AlCu2 (#139)
functional: PBEsol
density: 6.955 g/cc
mean nearest-neighbour distance: 2.519 Å
lattice parameter along the a axis: 3.009 Å
cell length c: 8.125 Å
average Al-site bond length (12 nearest neighbors): 2.636 Å

BaRh2 (#227)
functional: r2SCAN
density: 9.391 g/cc
mean nearest-neighbour distance: 2.938 Å
lattice parameter along the a axis: 7.859 Å
average Ba-site bond length (16 nearest neighbors): 3.294 Å
observed: a = 7.852 Å (C15)

boron nitride (#216), under uniaxial strain of -2.4% in the [110] direction
functional: PBEsol
density: 3.587 g/cc
mean nearest-neighbour distance: 1.541 Å
minimum first-shell distance around B: 1.541 Å
largest B–ligand distance in the first coordination shell: 1.562 Å
average lateral strain: 0.266 %
observed: unstrained BN (cubic, F-43m): density = 3.5 g/cm³ (approximate)

rock-salt magnesium selenide (#225)
functional: PBEsol
density: 4.242 g/cc
mean nearest-neighbour distance: 2.724 Å
lattice parameter along the a axis: 5.448 Å
average Se-site bond length (6 nearest neighbors): 2.724 Å
observed: density = 4.2 g/cm³ (rock salt), a = 5.45 Å (rock-salt, 298 K)

GaAl2P2As (P3m1)
functional: PBEsol
density: 3.406 g/cc
mean nearest-neighbour distance: 2.379 Å
lattice parameter along the a axis: 3.912 Å
cell length c: 9.582 Å
average Ga-site bond length (4 nearest neighbors): 2.405 Å

Si3Sn (#42)
functional: PBEsol
density: 3.439 g/cc
mean nearest-neighbour distance: 2.413 Å
lattice parameter along the a axis: 4.015 Å
unit-cell parameter b: 9.611 Å
cell length c: 10.16 Å
average Sn-site bond length (4 nearest neighbors): 2.583 Å

calcium dibromide (#225)
functional: r2SCAN
density: 3.655 g/cc
mean nearest-neighbour distance: 3.090 Å
lattice parameter along the a axis: 7.135 Å
average Br-site bond length (4 nearest neighbors): 3.090 Å
observed: CaBr2 (Pnnm): density = 3.35 g/cm³ (298 K)

AgBiS2 (R-3m)
functional: PBEsol
density: 7.449 g/cc
mean nearest-neighbour distance: 2.745 Å
lattice parameter along the a axis: 3.990 Å
cell length c: 18.48 Å
average Ag-site bond length (6 nearest neighbors): 2.717 Å
observed: a = 4.07, c = 19.06 Å (β, matildite); AgBiS2 (phase not stated): density = 7.02 g/cm³ (300 K, X-ray density)

HfNRu (#156)
functional: PBEsol
density: 12.38 g/cc
mean nearest-neighbour distance: 2.128 Å
lattice parameter along the a axis: 3.214 Å
cell length c: 4.403 Å
average Ru-site bond length (3 nearest neighbors): 2.106 Å

AgPt2Ti (#187)
functional: PBEsol
density: 14.66 g/cc
mean nearest-neighbour distance: 2.704 Å
lattice parameter along the a axis: 2.800 Å
cell length c: 9.108 Å
average Pt-site bond length (12 nearest neighbors): 2.797 Å

CaF2-type Ga2Pt, ε_biax = -1% in the (110) plane
functional: PBEsol
density: 10.78 g/cc
mean nearest-neighbour distance: 2.553 Å
minimum first-shell distance around Pt: 2.553 Å
largest Pt–ligand distance in the first coordination shell: 2.564 Å
lattice strain perpendicular to the (110) planes: 1.238 %

hexagonal cadmium(II) selenide
functional: r2SCAN
density: 5.492 g/cc
mean nearest-neighbour distance: 2.657 Å
lattice parameter along the a axis: 4.343 Å
cell length c: 7.084 Å
closest interatomic contact involving cadmium: 2.657 Å
observed: density = 5.653 g/cm³, a = 6.05 Å

O8SiSn3 (#71)
functional: PBEsol
density: 6.397 g/cc
mean nearest-neighbour distance: 1.905 Å
lattice parameter along the a axis: 6.168 Å
unit-cell parameter b: 6.558 Å
cell length c: 6.574 Å
average distance between Sn and its 6 nearest neighbours: 2.059 Å

rock-salt sodium bromide
functional: PBEsol
density: 3.303 g/cc
mean nearest-neighbour distance: 2.957 Å
lattice parameter along the a axis: 5.915 Å
average Br-site bond length (6 nearest neighbors): 2.957 Å
observed: density = 3.205 g/cm³ (cubic, 290.65 K), a = 5.97 Å

stannous sulfide (#131)
functional: r2SCAN
density: 4.756 g/cc
mean nearest-neighbour distance: 2.684 Å
lattice parameter along the a axis: 3.663 Å
cell length c: 7.846 Å
average Sn-site bond length (4 nearest neighbors): 2.684 Å
observed: SnS (herzenbergite, Pnma): density = 5.22 g/cm³

TiNi2Al (Fm-3m)
functional: PBEsol
density: 6.450 g/cc
mean nearest-neighbour distance: 2.524 Å
lattice parameter along the a axis: 5.828 Å
average Ni-site bond length (8 nearest neighbors): 2.524 Å
observed: density = 6.38 g/cm³ (DO3), a = 5.895 Å (Heusler, fully ordered, Guinier X-ray powder diffraction)